hexagonal thulium orthoferrite (P6_3cm); r²SCAN+U; electron effective mass: 6.60 mₑ
Ac3Ga5SiO14 (P3); DFT-r2SCAN; Ga 4s electron count per atom (filled states): 0.5; DOS-weighted average of E − E_VBM over occupied Ga 4s states: -5.10 eV; Ga 4p electron count per atom (filled states): 0.8; DOS-weighted average of E − E_VBM over occupied Ga 4p states: -3.03 eV; Ac 6d electron count per atom (filled states): 1.0; DOS-weighted average of E − E_VBM over occupied Ac 6d states: -2.50 eV
RuAsTe (P21/c); r²SCAN+SOC; energy separation of the spin-split valence bands: 0.00 meV; α (VB spin splitting): 0.00 eV Å; CB spin splitting: 0.00 meV; spin-splitting parameter α of the conduction band: 0.00 eV Å
PbAsO2Cl (P2_12_12_1); DFT-r2SCAN; volume per atom: 20.0 Å3/atom; vs experiment: volume 19.56 Å³/atom (diffraction)